First-principles data

With HSEsol, we obtain for In₇AlP₃Sb₅ (P3m1, #156) (+2.4% biaxial strain in the (0001) plane, other dimensions held) a calculated energy gap of 0.0 eV.
With r²SCAN, we obtain for ZrV₃N₄ (Pm3̄m, #221) a calculated energy gap of 0.0 eV.
Calculations on fluorite-type germanium dioxide (at 6 GPa) with WC (remark: doubtful: the gap is so narrow that the bands may be crossed or inverted) yield a calculated energy gap of 0.0 eV. As measured, GeO2 (rutile, P42/mnm) at ambient pressure has a band gap of 4.6 eV.
With GGA-PBEsol, we obtain for WMoS₂Se₂ (Pm, #6) a calculated energy gap of 0.8 eV. In the lab, WMoS2Se2 (alloy, P63/mmc) shows an optical gap of 1.74 eV (nanostructure, UV-Vis absorbance).
Calculations on V₆SnGe (Pm3̄, #200) with GGA-PBE yield a calculated energy gap of 0.0 eV.
With LDA, we obtain for TaNbC2 (P-6m2) (at 5 GPa, started as P-6m2) a calculated energy gap of 0.0 eV.
With r²SCAN, we obtain for α-chromia (+1% biaxial strain in the (10-10) plane) a calculated energy gap of 2.4 eV. As measured, unstrained Cr2O3 (eskolaite, R-3c) has a band gap of 3.5 eV.
Calculations on In2TeS (Fdd2) with HSE06@PBE yield a calculated energy gap of 1.5 eV.
With HSE06@PBE, we obtain for MgSn5O6 (P4mm) (-1.5% biaxial strain in the (001) plane) a calculated energy gap of 0.9 eV.
With GGA-PBE, we obtain for InFeO₃ (R32, #155) (-1.5% uniaxial strain along [0001]) a calculated energy gap of 0.8 eV.
Calculations on CuAu-ordered Ga₂AsSb with HSE06+D3(BJ) yield a calculated energy gap of 0.7 eV. As measured, GaAs0.5Sb0.5 (alloy, F-43m) has a band gap of 0.81 eV.
With GGA-PBE, we obtain for Zr₃HfO₈ (P4̄m2, #115) a calculated energy gap of 4.2 eV.
Calculations on MgZnO₂ (Pmn2₁, #31) with PBE0+D3(BJ) yield a calculated energy gap of 4.0 eV. In experiments on MgZnO2 (alloy, P63mc), the band gap is 4.5 eV (film).
Calculations on KTaO3 (Cmcm) with GGA-PBEsol yield a calculated energy gap of 4.1 eV. As measured, KTaO3 (perovskite, cubic, Pm-3m) has a band gap of 3.62 eV (286 K, second of two analyses, Faraday effect).
With LAK, we obtain for TiMoSi4 (Amm2) a calculated energy gap of 0.0 eV.
Calculations on GaAl₂As₃ (P3m1, #156) (on the lattice of GaAl2P3) with HSE yield a calculated energy gap of 1.9 eV.